First-principles data

1. Zn2SO [Pmc21]: PET-MAD-S 1.6 (machine-learned potential) lattice thermal conductivity at 300 K, averaged over x, y and z 18.39 W/mK, Tr(κ$_L$)/3 at 300 K with zero isotopic mass variance 19.25 W/mK
2. CuAu-ordered InGaSb$_2$, 1/1 SL: r²SCAN lattice thermal conductivity at 300 K, averaged over x, y and z 15.62 W/mK, basal-plane (⊥ c) lattice thermal conductivity at T = 300 K 16.12 W/mK, κ$_{ph}$ ∥ c at 300 K 14.62 W/mK, Tr(κ$_L$)/3 at 300 K with zero isotopic mass variance 15.79 W/mK; vs measured: Ga0.5In0.5Sb (alloy, F-43m): thermal conductivity = 0.053 W/(cm K) (polycrystal, 300 K)
3. MgZn2O3 [I4/mmm], +1.6% biaxial strain in the (001) plane: r²SCAN lattice thermal conductivity at 300 K, averaged over x, y and z 11.30 W/mK, basal-plane (⊥ c) lattice thermal conductivity at T = 300 K 12.41 W/mK, Tr(κ$_L$)/3 at 300 K with zero isotopic mass variance 11.43 W/mK
4. InGa5PAs5 [Pmm2]: PET-OMat-S (machine-learned potential) lattice thermal conductivity at 300 K, averaged over x, y and z 14.56 W/mK, Tr(κ$_L$)/3 at 300 K with zero isotopic mass variance 14.71 W/mK
5. Ge$_3$Si [P$\bar{4}$m2], under 8 GPa pressure: PET-OMat-S (machine-learned potential) lattice thermal conductivity at 300 K, averaged over x, y and z 51.53 W/mK, basal-plane (⊥ c) lattice thermal conductivity at T = 300 K 52.91 W/mK, κ$_{ph}$ ∥ c at 300 K 48.76 W/mK, Tr(κ$_L$)/3 at 300 K with zero isotopic mass variance 58.33 W/mK
6. zinc tin antimonide (ZnSnSb$_2$) [P$\bar{4}$m2]: PET-OMat-S (machine-learned potential) lattice thermal conductivity at 300 K, averaged over x, y and z 10.45 W/mK, basal-plane (⊥ c) lattice thermal conductivity at T = 300 K 11.11 W/mK, κ$_{ph}$ ∥ c at 300 K 9.133 W/mK, Tr(κ$_L$)/3 at 300 K with zero isotopic mass variance 10.69 W/mK; vs measured: ZnSnSb2 (I-42d): thermal conductivity = 4.1 W/(m K) (polycrystal, 85% dense, 295 K, less the electrons' part, laser flash)
7. polar orthorhombic hafnium oxide [Pca2$_1$], uniaxially strained by -1% along [010]: PET-MAD-S 1.6 (machine-learned potential) lattice thermal conductivity at 300 K, averaged over x, y and z 11.64 W/mK, Tr(κ$_L$)/3 at 300 K with zero isotopic mass variance 11.68 W/mK; vs measured: unstrained HfO2 (monoclinic, P21/c): thermal conductivity = 1.14 W/(m K)
8. wurtzite gallium nitride [P6$_3$mc]: r²SCAN lattice thermal conductivity at 300 K, averaged over x, y and z 232.7 W/mK, basal-plane (⊥ c) lattice thermal conductivity at T = 300 K 231.0 W/mK, κ$_{ph}$ ∥ c at 300 K 236.1 W/mK, Tr(κ$_L$)/3 at 300 K with zero isotopic mass variance 320.2 W/mK; vs measured: thermal conductivity = 2.3 W/(cm K), or 230 W/(m K) (bulk), thermal conductivity = 2 W/(cm K) (single crystal, 1e+18 carriers per cm³, in the basal plane, 298 K, n-type, laser flash), thermal conductivity = 2 W/(cm K) (single crystal, 1e+18 carriers per cm³, along c, 298 K, n-type, laser flash)
9. fluorite ceria: PET-OMat-S+D3(BJ) (machine-learned potential) lattice thermal conductivity at 300 K, averaged over x, y and z 14.48 W/mK, Tr(κ$_L$)/3 at 300 K with zero isotopic mass variance 14.50 W/mK; vs measured: thermal conductivity = 12.1 W/(m K) (typical insulator ceramic)
10. chalcostibite CuSbS2 [Pnma], at 6 GPa: PET-OMat-S (machine-learned potential) lattice thermal conductivity at 300 K, averaged over x, y and z 3.486 W/mK, Tr(κ$_L$)/3 at 300 K with zero isotopic mass variance 3.502 W/mK; vs measured: CuSbS2 (Pnma) at ambient pressure: thermal conductivity = 1.5 W/(m K) (300 K)
11. CdZn$_2$S$_2$Se [Cmc2$_1$]: GGA-PBEsol (remark: doubtful) lattice thermal conductivity at 300 K, averaged over x, y and z 8.841 W/mK, Tr(κ$_L$)/3 at 300 K with zero isotopic mass variance 9.125 W/mK
12. Al$_6$As$_5$Sb [C222], under 1 GPa pressure: PET-OMAD-S+D3(BJ) (machine-learned potential) lattice thermal conductivity at 300 K, averaged over x, y and z 32.84 W/mK, Tr(κ$_L$)/3 at 300 K with zero isotopic mass variance 33.13 W/mK